crystal, space group, system, method, remark, result, expt.
Pb3MgSe4, R-3m, +1.5% uniaxial strain parallel to [1-100], r²SCANh, -, calculated direct band gap 1.158 eV, -
SrPbSnO4, Cmcm, -, GW (G₀W₀@r²SCAN), -, calculated direct band gap 4.159 eV, -
Cu2Ge2SSe3, I4/mmm, pressurized to 4 GPa, r2SCAN meta-GGA, -, "length of lattice vector a 5.245 Å; lattice parameter c 10.21 Å; theoretical density 6.402 g/cm³; ⟨d_NN⟩ 2.523 Å; ⟨d_NN⟩ (Cu site, 6-fold coordination) 2.599 Å", -
CrGeAl2, I4/mmm, -, r2SCAN meta-GGA, -, average DOS within approximately ±0.4 eV of the Fermi level 0.388 states/eV per atom; maximum local spin moment 2.868 μ_B, -
In5GaSb3As3, Cm, -, DFT (PBEsol), -, average volume per atom 30 A^3/atom, -
Mo3SiC, Cmcm, -, r²SCAN-L, doubtful: it includes the strain energy of another functional's geometry, enthalpy of formation -0.2 eV/atom, -
Mg2LaSbO6, R3, -, HSE06 hybrid DFT, -, effective mass of electrons 0.45 m₀, -
C5H7F2N5, Pnma, -, r²SCAN+D3(BJ)+SOC, -, average volume per atom 9 A^3/atom, -
Sc2Ni9Ga, P4/mmm, -, HSE06 hybrid DFT, "doubtful: the cells may be in different spin or electronic states, so their differences needn't come from the stated change", net magnetization 0.3 Bohr magnetons per atom, -
TiVRh, P2/c, at 5 GPa, HSE06 hybrid DFT, -, average volume per atom 14 A^3/atom, -
Pt2Cu7, Immm, -, optB86b-vdW, doubtful: it includes the strain energy of another functional's geometry, enthalpy of formation 0.0 eV/atom, -
CaCoF6, R-3m, using the BaCoF6 cell parameters, LDA+U, -, net magnetization 0.6 Bohr magnetons per atom, -
ordered Ga0.5Al0.5N, P-3m1, -, r²SCAN+D3(BJ), -, average volume per atom 10 A^3/atom, -
SnSi7C2Ge6, R3m, -, rev-vdW-DF2, -, calculated electronic band gap 0.0 eV, -
Zr2PtNi, Amm2, -, PET-OMat-S (machine-learned potential), without LO-TO splitting, highest phonon wavenumber at q = 0 (without LO–TO splitting) 186 cm⁻¹, -
UCr4C4, I4/m, -, r2SCAN meta-GGA, -, enthalpy of formation -0.1 eV/atom, -
HgMg2S2Te, P3m1, -, revTPSS, -, average volume per atom 27 A^3/atom, -
Rb2AgRuF6, Fm-3m, -, revTPSS, -, net magnetization 0.1 Bohr magnetons per atom, -
V3GaN, Cmcm, -, DFT (PBEsol), -, average volume per atom 12 A^3/atom, -
YRu2Hg3, P6/mmm, -, PBEsol+SOC, -, net magnetization 0.3 Bohr magnetons per atom, -
Cu2HfSSe2, C2/m, -, HSE06 hybrid DFT, -, length of lattice vector a 18.81 Å; lattice parameter b 3.821 Å; lattice parameter c 6.834 Å; theoretical density 6.729 g/cm³; ⟨d_NN⟩ 2.405 Å; β (conventional cell) 95.18 deg, -
TlUF6, R-3, -, optPBE-vdW, -, G_Hill 8.99 GPa; Young's modulus (Voigt–Reuss–Hill average) 23.29 GPa; C11 42.07 GPa; C12 15.37 GPa; C13 5.93 GPa; C33 34.69 GPa, -
Cr2PdSe6, P-31m, pressurized to 2 GPa, PBEsol+DMFT, -, calculated electronic band gap 0.0 eV, -
LaWN3, C2/m, -, HSE06 hybrid DFT, -, calculated direct band gap 1.019 eV, LaWN3 (R3c): smallest direct gap = 2.2 eV (powder)
ordered Mg0.8Zn0.2Se, R3m, -, vdW-DF2, -, enthalpy of formation -1.3 eV/atom, -
CdMoIr2, P4/mmm, -, PET-MAD-S 1.6 (machine-learned potential), -, enthalpy of formation -0.1 eV/atom, -
Sm4SbSe3, I4/mmm, -3% biaxial (001) strain at constant perpendicular cell length, DFT (PBEsol), -, net magnetization 2.9 Bohr magnetons per atom, -
La2NiVO6, R-3, pressurized to 3 GPa, r2SCAN meta-GGA, -, net magnetization 0.1 Bohr magnetons per atom, -
SeO2Cl2, Fdd2, pressurized to 4 GPa, TASK, -, calculated direct band gap 3.330 eV, -
Ba2RuPdZn, Imm2, -, MACE-MPA-0 (machine-learned potential), -, B_0 44 GPa, -
LiO2Br, P4_2/ncm, (001) in-plane biaxial strain of +2.4%, r²SCAN+D3(BJ), -, average volume per atom 14 A^3/atom, -
C6H4ClNO, P21, -, rVV10, -, calculated direct band gap 0.556 eV, -